Computed values

r2SCAN run on TaGe [P213], As substituting for Ge, 1 in 16 finished: DOS near EF (about ±0.4 eV) = 0.322 states/eV per atom
OFR2 run on TaIr intermetallic [No. 51], substitutional Nb on the Ir site (site 1 of 2), substitution level 1/12 finished: DOS near EF (about ±0.4 eV) = 0.782 states/eV per atom
r2SCAN run on niobium titanium selenide (Nb2TiSe6), two-dimensional crystal finished: cell length a = 3.516 Å, unit cell dimension b = 18.37 Å, geometric thickness (center to center of the outermost atoms) = 3.302 Å
r2SCAN+rVV10+SOC run on Au8In intermetallic [No. 139] finished: mean atomic volume = 17.4 Å³ per atom
LDA run on Sr2AgAl intermetallic [No. 11], (010) face, 4.7 Å slab finished: electron work function = 2.31 eV
HSE03 run on palladium silver fluoride (PdAgF4), film with its surfaces parallel to the (100) planes, ~11 Å thick ({110} of the parent tetragonal lattice), outermost F replaced by Br finished: computed E_gap = 0.00 eV
TM run on wolframite-type magnesium molybdate finished: computed E_gap = 2.75 eV [measured: MgMoO4 (C2/m): band gap 4.97 eV (single crystal, optical absorption edge)]
vdW-DF3-opt1 run on Ga7PAs6 [No. 160], neutral Ga-on-As antisite defect (site 6 of 6), simulation box of 42 atoms finished: computed ε(lowest unoccupied) − ε(highest occupied) = 0.000 eV
MACE-MPA-0 (machine-learned potential) run on Pd4Cd4Ag intermetallic [No. 44] finished: heat of formation = -0.28 eV atom⁻¹
HISS+SOC run on cotunnite HfO2 [Pnma], (010) surface, 8.2 Å film finished: computed smallest valence-to-conduction band gap at the same k-point = 6.468 eV [measured: bulk HfO2 (phase not stated): smallest direct gap 5.9 eV]
vdW-DF2 run on Te3As4 [C2/m], neutral As interstitial, 42-atom cell finished: DOS near EF (about ±0.4 eV) = 0.326 states/eV per atom
HSE06 run on LuAu4 [I4/m] finished: computed E_gap = 0.00 eV
r2SCAN+D3(BJ)-ATM run on MgAg2InF7 weberite, substitutional Ti on the In site, substitution level 1/4 (remark: doubtful: the moment doesn't fit the electron count, so bands are partly filled on this k-mesh) finished: total spin moment per cell = 0.889 μB, maximum site-projected spin moment = 0.642 μB
r2SCAN run on MgSc3Ir2 intermetallic [No. 123], (110) face, 4.4 Å slab finished: surface energy γ = 1.37 J m⁻²
r2SCAN run on Sc2IrAl intermetallic [No. 225], neutral vacancy on the Al sublattice, simulation box of 32 atoms finished: DOS near EF (about ±0.4 eV) = 0.416 states/eV per atom
PBEsol run on La4GaSn3 [Pmm2], Si substituting for Ga, 1 in 4 finished: DOS near EF (about ±0.4 eV) = 0.840 states/eV per atom